A (001)-oriented film of HfSi (~8 Å thick, outermost Hf replaced by Zr) was studied in DFT (PBE), where its mean distance to the nearest neighbour equals 2.559 Å, its height between the outermost atoms equals 6.822 Å and its distance from a replaced site to the nearest atom of the rest of the film equals 2.641 Å. Within GLLB-SC, the (010) surface of Nb2O5 in Pmmn (19.3 Å film) is found to have a computed band gap of 3.00 eV. Experimentally, Nb2O5 (phase not stated) has a band gap of 3.4 eV (n-type). Within r2SCAN+D3(BJ), K3SbS4 in I-43m is found to have a mean electronic relative permittivity of 3.682, a long-wavelength refractive index (mean over directions) of 1.919 and a birefringence (extraordinary less ordinary index) of 0.000. A Zn-for-In substitution in InAlPAs in R3m (1 out of 7) was studied in SevenNet-l3i5 (machine-learned potential), where its substitution energy equals -0.05 eV. The (010) surface of monoclinic HfO2 in P21/c (7.7 Å film) was studied in HSE06@PBE, where its computed band gap equals 3.35 eV. In experiments on bulk HfO2 (monoclinic, P21/c), the band gap is 5.8 eV. A Zn-for-Al substitution (site 2 of 2) in GaAlO3 in R3 (1 out of 8) was studied in DFT (LDA), where its computed widest gap near the Fermi level equals 3.480 eV and its computed gap between filled and empty levels equals 0.000 eV. Experimentally, GaAlO3 (alloy, R-3c) has a band gap of 6.45 eV (film, XPS energy-loss onset). Within rev-vdW-DF2, the (100) surface of YPt2Si2 in P4/nmm (4.2 Å film) is found to have a density of states within about 0.2 eV of the Fermi level of 0.572 states/eV per atom. Nb was studied in PET-OMAD-S (machine-learned potential), where its volume equals 17.5 Å³ per atom. Experiment gives it a volume of 17.98 Å³/atom (diffraction). Within DFT (PBEsol), a neutral Nb-on-W antisite in TiNbW2Al12 in I4/mmm (32-atom cell) is found to have a mean outward shift of the defect site's first shell of neighbours of 0.013 Å and a largest shift of a host atom of 0.014 Å. Within DFT (PBE), CdAl5 in P2/m is found to have a density of states within about 0.2 eV of the Fermi level of 0.388 states/eV per atom. Within PET-OMAD-S+D3(BJ) (machine-learned potential), ScBiSb2Te6 in Pm is found to have a lowest optical phonon at the zone centre (negative if imaginary) of 44.86 cm⁻¹. Within DFT (PBE), the rosiaite-type PbSb2O6(11-20) surface (t_film = 8.1 Å) is found to have a mean distance to the nearest neighbour of 2.020 Å, a distance between the film's outermost nuclei of 7.731 Å and a shortest distance between two atoms of 1.899 Å.